{"compound": "hydroxyl-terminated monoclinic HfO2(-111) with 2.3 terminal and 2.3 bridged OH per nm²", "system": "band of the bend of OH bonded to two Hf (the higher in wavenumber of 2 such; one mode per cell) at the reacting site before the step OH* + aniline → NHPh* + H2O, 1.3 nm² surface cell", "method": "PBEsol", "remark": "not checked against measurements", "infrared intensity per cell for polarization perpendicular to the surface [km/mol]": 0.0}
{"compound": "Ir-adsorbed IrSi(011) (Si termination, axis order b < a < c)", "system": "supercell area of 1.57 nm²", "method": "r²SCAN+rVV10//rev-vdW-DF2", "remark": "not checked against measurements", "mean formation energy per adsorbate under Ir-rich conditions (μ_Ir of the bulk solid) at 0.6 nm⁻² [eV]": 1.33, "mean formation energy per adsorbate under Ir-rich conditions (μ_Ir of the bulk solid) at 17.8 nm⁻² [eV]": 0.53, "mean formation energy per adsorbate under Ir-rich conditions (μ_Ir of the bulk solid) at 19.1 nm⁻² [eV]": 0.55}
{"compound": "amorphous SiO2 surface with an OH density of 4.1 nm⁻²", "system": "(tert-butylimido)tris(dimethylamido)tantalum adsorbed, lateral cell area 1.45 nm², under 10 Pa of gas", "method": "transition-state theory on optB88-vdW//r²SCAN+rVV10", "remark": "not checked against measurements; one patch of a glass that a learned potential made; the slab has a lower form", "log10 of the equilibrium fractional coverage by the intact molecule at 250 °C, ignoring reactions": -0.5}
{"compound": "gaseous MoO2(acac)2", "system": "name: bis(acetylacetonato)dioxomolybdenum", "method": "binary-encounter-Bethe (BEB) theory on Hartree-Fock orbitals with an ωB97M-V threshold", "remark": "not checked against measurements; Hartree-Fock's electronic state may differ from DFT's", "total electron ionization cross section at 10 eV [Å²]": 0.224, "total electron ionization cross section at 12 eV [Å²]": 0.818, "total electron ionization cross section at 15 eV [Å²]": 2.53, "total electron ionization cross section at 20 eV [Å²]": 8.34, "total electron ionization cross section at 30 eV [Å²]": 18.7, "total electron ionization cross section at 50 eV [Å²]": 28.7}
{"compound": "the aqueous cleavage of the Si-Si bond of SiF3-SiH3 (a cluster model of silicon) by OH⁻", "system": "3 further explicit waters, etchant at 1 mol/L, associative path", "method": "DLPNO-CCSD(T)/CBS//B3LYP-D4 plus ωB97M-V/SMD solvation", "remark": "this method missed its lab check; in ωB97M-V/SMD it lies below a neighboring minimum, so is no barrier from that side", "G(TS2, 2 H transfers) − G(separated reactants) at 25 °C [kJ/mol]": 26.5}
{"compound": "isolated system of one neutral lithium atom and one neutral fluorine atom", "system": "lowest state found, E(AB) − E(A) − E(B)", "method": "scalar-relativistic LDA", "remark": "not checked against measurements", "pair potential V(r) at r = 0.25 Å [eV]": 431.4, "pair potential V(r) at r = 0.3 Å [eV]": 283.4, "pair potential V(r) at r = 0.35 Å [eV]": 194.3, "pair potential V(r) at r = 0.4 Å [eV]": 138.7, "pair potential V(r) at r = 0.45 Å [eV]": 103.1, "pair potential V(r) at r = 0.5 Å [eV]": 79.51}
{"compound": "decomposition of surface-bound SiCl2CH3 to SiClCH3* and Cl* on Ru/Si-terminated CsCl-type RuSi (110)", "method": "optB88-vdW//rev-vdW-DF2", "remark": "the same calculation in rev-vdW-DF2 missed its lab check", "transition-state energy relative to the adsorbed reactant [eV]": 0.73}
{"compound": "a-InGaZnO4 at a low density of 4.75 g/cm³", "system": "O atom (bonded to 3 In and 1 Zn at 1.96 to 2.27 Å), pristine, quenched model 8", "method": "LAK on r²SCAN geometries", "remark": "such values missed their lab check; a learned potential made the glass", "¹⁷O quadrupole coupling constant (C_Q) [MHz]": 2.33}
{"compound": "splitting of Al(C2H5)Br* into AlBr* and C2H5* on the Al3Ta(110) surface with aluminum as the outermost layer", "method": "RPBE//rev-vdW-DF2", "remark": "this method puts whole depositions too far uphill; the surface itself rearranges", "reaction energy for separately adsorbed reactants and products [eV]": 0.59}
{"compound": "surface reaction SiCl3CH2CHCH2_ads → SiCl2CH2CHCH2_ads + Cl_ads on CoSi(100), Co/Si termination", "method": "rev-vdW-DF2", "remark": "this method missed its lab check; an adsorbed state has a lower form, perhaps behind a barrier; DFT didn't follow the whole path", "transition-state energy relative to the adsorbed reactant [eV]": 0.24}
{"compound": "amorphous TiO2 surface with an OH density of 4.1 nm⁻²", "system": "reaction [C5H6N]* + Ru(tmm)(CO)3 → [C5H6N]Ru(tmm)(CO)2* + CO (Ru(tmm)(CO)3 = tricarbonyl(trimethylenemethane)ruthenium) at a full inhibitor layer of pyridine (bound by pyridine + H* → C5H6N*; 1.4 per nm²), lateral cell area 1.46 nm², under 10 Pa of gas", "method": "transition-state theory on r²SCAN+rVV10", "remark": "not checked against measurements; from a constrained structure, not a true saddle; one patch of a glass that a learned potential made; the reference layer relaxed to a lower form; with estimated vibrations", "log₁₀ of the Arrhenius prefactor for the surface reaction starting from the adsorbed state, in s⁻¹, at 250 °C": 13.4, "log10 of the first-order rate constant for reaction of the adsorbed species, in s⁻¹, at 250 °C": -9.8}
{"compound": "gaseous WO(NMe2)", "system": "name: (dimethylamido)oxotungsten", "method": "ωB97M-V//ωB97X-D3(BJ)", "weight of W-centered 5d orbitals in the vertical-ionization hole orbital [%]": 65, "weight of N-centered 2p orbitals in the vertical-ionization hole orbital [%]": 18, "weight of O-centered 2p orbitals in the vertical-ionization hole orbital [%]": 8, "weight of H-centered 1s orbitals in the vertical-ionization hole orbital [%]": 4, "contribution from outside the free atoms' occupied shells to the orbital emptied by vertical ionisation [%]": 6, "hole-orbital RMS radius (vertical ionisation) [angstrom]": 1.6}
{"compound": "Ca-Ge codoped zincblende AlN with 8.33% and 8.33% of the cations replaced, respectively", "system": "zero stress, one Al40Ca4Ge4N48 special quasirandom structure (SQS)", "method": "r2SCAN", "remark": "not checked against measurements", "energy referenced to the wurtzite polymorph [meV per formula unit]": 32.0}
{"compound": "aqueous-phase Ge–F scission of Ge(OH)3-F by HCl", "system": "associative route in 1 M pre-associated etchant with 3 extra explicit solvent waters", "method": "B3LYP-D4/C-PCM", "remark": "this method missed its lab check", "Gibbs energy change at 25 °C on going from the structure at the foot of the ωB97M-V barrier to the one at its top [kJ/mol]": 21.4}
{"compound": "TiN(100) (clean surface)", "system": "reaction Hf(NMe2)4 → Hf(NMe2)3* + NMe2* (Hf(NMe2)4 = tetrakis(dimethylamido)hafnium), surface cell area 1.16 nm²", "method": "optB88-vdW//r²SCAN+rVV10", "remark": "r2SCAN+rVV10 missed its lab check on barriers; crowded by its periodic images", "E_TS − E_IS, with the adsorbed state as initial state (IS) [eV]": 1.24, "transition-state energy referenced to the reactants at infinite separation [eV]": -1.57}
{"compound": "Ti–O bond cleavage in the titanium silicate cluster model Ti(OH)3–OSi(OH)3 by aqueous H2O2 with the reagent's O–O bond left intact", "system": "3 additional explicit H₂O, etchant at 1 mol L⁻¹, path starting with binding of the new group at the metal center", "method": "PBE0-D3(BJ)/SMD//B3LYP-D4", "remark": "this method missed its lab check; includes the metal's uptake of water; the metal may hold too few waters; forms with a further bridge, which can be much lower, were left out", "free energy of the pre-reaction complex with respect to the isolated reactants at 25 °C [kJ/mol]": 2.3, "Gibbs energy of activation Δ‡G for TS1 measured from the isolated reactants (formation of the Ti-O bond, 25 °C) [kJ/mol]": 47.0, "relative Gibbs energy ΔG of the intermediate (bond uncleaved, incoming non-water group bound to the metal, 25 °C, separated reactants as zero) [kJ/mol]": 43.0, "Gibbs free energy of TS2 (Ti–O bond cleavage) relative to the separated reactants at 25 °C [kJ/mol]": 45.0, "product-complex free energy at 25 °C, referenced to the free reactants [kJ/mol]": -5.4}
{"compound": "Al(CH3)3 adsorbed on Ru(0001)", "method": "rev-vdW-DF2", "remark": "some starts fell apart, so it may be short-lived", "d(Al_ads–Ru_surf), shortest [angstrom]": 2.53, "d(C_ads–Ru_surf), shortest [angstrom]": 2.49, "internal Al-C bond length of the adsorbate [angstrom]": 2.03}
{"compound": "SiC (polytype 3C, space group F-43m, dopant Ga, C-site dopant occupancy 3.7%, concentration 1.8×10²¹ cm⁻³)", "system": "neutral dopants in a periodic supercell, undoped r2SCAN lattice parameters, without SOC", "method": "LAK on r²SCAN geometries", "remark": "not checked against measurements; the valence band edge is ill-defined", "computed mean energy of the second-lowest majority-spin impurity band in the gap (above the valence band edge) [eV]": 1.10, "computed bottom of the second-lowest majority-spin impurity band in the gap (above the valence band edge) [eV]": 0.74, "computed top of the second-lowest majority-spin impurity band in the gap (above the valence band edge) [eV]": 1.46, "filling of the second-lowest majority-spin impurity band in the gap [%]": 99, "share on Ga of the second-lowest majority-spin impurity band in the gap [%]": 31, "weight of the second-lowest majority-spin in-gap impurity band on the atoms neighboring Ga [%]": 25}
{"compound": "otherwise bare Si(001)-(2×1)", "system": "reaction C(CH3)3* → H* + CH2C(CH3)2(g) (β-hydride elimination; the group's β H atom goes to a surface Si atom that is two bonds from its site) at the two atoms of one dimer (Si-C(CH3)3 and Si-H), 2.36 nm² supercell", "method": "HSE06-D3(BJ)//r²SCAN+rVV10", "remark": "not checked against measurements; a state with two lone dangling bonds may have a lower, spin-polarized form", "reaction energy to the separated products [eV]": 1.91, "ΔE_rxn (adsorbed products, before desorption) [eV]": 0.90, "ΔE_des of the gaseous product [eV]": 1.01}
{"compound": "amorphous In-Zn oxide (In:Zn = 1:5)", "system": "Zn atom (bonded to 4 O; 3.89 Å from the defect) at an O vacancy (charge +2; the missing O was bonded to 4 Zn; nearest metals Zn at 2.0 Å, Zn at 2.4 Å, Zn at 2.4 Å, Zn at 2.5 Å and Zn at 3.2 Å)", "method": "LAK on r²SCAN geometries", "remark": "such values missed their lab check; a learned potential made the glass; includes a lasting rearrangement of the glass", "⁶⁷Zn NQCC (C_Q) [MHz]": -20.9}
{"compound": "MgCl2(10-14) surface", "system": "top Mg atom (originally bonded to 5 Cl) carrying 2 CO, 1.56 nm² supercell", "method": "r²SCAN+rVV10", "remark": "a state may be metastable", "atomic charge of Mg from Bader analysis [e]": 1.74, "total Bader charge on the ligands [e]": -0.12, "outward relaxation of the Mg atom [angstrom]": 0.32, "shortest bond distance from the Mg atom to the surface [angstrom]": 2.43, "remaining back-bond count of the Mg atom to the surface": 4}
{"compound": "Cu in place of one Mo atom 5.2 Å below the Mo(111) surface", "method": "BEEF-vdW on rescaled rev-vdW-DF2 geometries", "remark": "the same calculation in rev-vdW-DF2 missed its lab check on pure metals; run without spin, though it may be magnetic", "substitution energy of Cu for Mo relative to bulk Cu and bulk Mo [eV]": 1.36}
{"compound": "gaseous Rh(EtCp)(cod)", "system": "name: (1,5-cyclooctadiene)(ethylcyclopentadienyl)rhodium", "method": "ωB97X-D3(BJ)", "Hirshfeld charge on Rh [e]": 0.35, "Hirshfeld charge on the EtCp ligand [e]": -0.12, "Hirshfeld charge on the 1,5-cyclooctadiene ligand [e]": -0.23}
{"compound": "NaPt3B", "space_group": "P6/mmm, hexagonal", "method": "r2SCAN", "unit-cell edge length a [angstrom]": 5.559, "lattice parameter c [angstrom]": 5.523, "lab value": "a = 5.547, c = 5.504 Å (diffraction)"}
{"compound": "CO2* → CO* + O* on Ir(111) precovered with 5.8 O/nm²", "system": "supercell area of 1.03 nm²", "method": "RPBE//rev-vdW-DF2", "remark": "not checked against measurements", "reaction energy for separately adsorbed reactants and products [eV]": 0.21}
{"compound": "interstitial Al in amorphous MgAl2O4", "system": "charge: +3, configurational average over supercells", "method": "PBEsol on r²SCAN geometries", "remark": "not checked against measurements; a learned potential made the glass; a lower path may be missing", "migration barrier over 10 Å from the lowest-energy site [eV]": 3.33}
{"compound": "monoclinic gallium oxide", "system": "C_O-H_i complex, net charge +1, at the O lattice position having 3 Ga atoms 1.84 to 1.94 Å away", "method": "r2SCAN", "q_Bader(Ga) for one atom 2.7 Å from the defect center (lower of 2 distinct values at this distance) [e]": 1.82, "q_Bader(Ga) for one atom 2.7 Å from the defect center (higher of 2 distinct values at this distance) [e]": 1.99, "Ga Bader charge averaged over 2 atoms located 3.2 Å from the center of the defect [e]": 1.98, "Bader charge of one Ga atom 3.4 Å from the defect center [e]": 1.70, "Bader charge of one Ga atom 3.5 Å from the defect center [e]": 1.91, "O Bader charge averaged over 2 atoms located 3.7 Å from the center of the defect [e]": -1.31}
{"compound": "the aqueous equilibrium [TaO(OH)3(H2O)2] + C4H6O5 ⇌ [Ta(C4H4O5)(OH)3(H2O)] + 2 H2O", "system": "ligand, in any protonation state: L-malate", "method": "LC-ωPBE-D3(BJ)/SMD//B3LYP-D4 with no outer waters", "remark": "not checked against measurements, and ωB97M-V/SMD's mean absolute error on binding constants is 8.1 log units", "log_10 K (25 °C)": 11.9}
{"compound": "titanium trialuminide", "space_group": "I4/mmm, tetragonal", "system": "site-exchange disorder, DO22 structure, LRO = 0.50, vs. 1 when fully ordered and 0 for random site occupancy", "method": "PBEsol", "remark": "a cell changed shape, which a film might not allow", "density of states at the Fermi level [states/(eV atom)]": 0.57, "ΔE per atom with respect to the ideal crystal [eV per atom]": 0.164}
{"compound": "two-quintuple-layer α-In2Se3 slab with stacking sequence AbBcA-BaCcB and both tetrahedral sides turned away from the van der Waals gap", "system": "sites labeled bottom to top, uppercase for anions, carriers induced equally by top and bottom gates, Fermi-Dirac occupations at 300 K, frozen geometry", "method": "rev-vdW-DF2 with spin-orbit coupling", "remark": "not checked against measurements", "n_1/n_tot (layers numbered from the bottom) at electron doping n_tot = 0.3×10¹³ cm⁻²": 0.48, "n_2/n_tot (layers numbered from the bottom) at electron doping n_tot = 0.3×10¹³ cm⁻²": 0.52, "n_1/n_tot (layers numbered from the bottom) at electron doping n_tot = 1×10¹³ cm⁻²": 0.48, "n_2/n_tot (layers numbered from the bottom) at electron doping n_tot = 1×10¹³ cm⁻²": 0.52, "n_1/n_tot (layers numbered from the bottom) at electron doping n_tot = 3×10¹³ cm⁻²": 0.49, "n_2/n_tot (layers numbered from the bottom) at electron doping n_tot = 3×10¹³ cm⁻²": 0.51}
{"compound": "amorphous In-Ga-Zn oxide (In:Ga:Zn = 2:1:1)", "system": "O atom (bonded to 1 In, 2 Ga and 1 Zn; 3.44 Å from the defect) at an O vacancy holding one H (charge -1; as H on metal; the missing O was bonded to 1 Ga and 2 Zn; nearest metals Zn at 1.6 Å, Ga at 1.6 Å, Zn at 2.2 Å, Zn at 2.6 Å and In at 3.3 Å)", "method": "LAK on r²SCAN geometries", "remark": "such values missed their lab check; a learned potential made the glass; the structure isn't a minimum in HSE06; it may ionize in a larger cell; metals trap two of the electrons, and in HSE06 such forms are almost never as stable as charge +1; the sign means little, as η is near 1", "¹⁷O quadrupole coupling constant (C_Q) [MHz]": 3.66}
{"compound": "zinc-blende gallium arsenide", "space_group": "F-43m, cubic", "system": "Si_i defect, defect charge +2, concentration 1e20 cm⁻³, carrier-phonon scattering not included", "method": "PBEsol (partly with r²SCAN force constants) + T-matrix and Boltzmann transport", "remark": "the same calculation in r2SCAN missed its lab check on dopants that give free carriers; the defect's scattering is probably a little low; from a small supercell, whose images affect the defect strongly", "mean phonon-defect scattering rate at 0.5 THz (force-constant perturbation only) [ns⁻¹]": 0.012, "mean phonon-defect scattering rate at 1 THz (force-constant perturbation only) [ns⁻¹]": 0.23, "mean phonon-defect scattering rate at 1.5 THz (force-constant perturbation only) [ns⁻¹]": 4.7, "mean phonon-defect scattering rate at 2 THz (force-constant perturbation only) [ns⁻¹]": 39, "mean phonon-defect scattering rate at 3 THz (force-constant perturbation only) [ns⁻¹]": 73, "mean phonon-defect scattering rate at 4 THz (force-constant perturbation only) [ns⁻¹]": 320}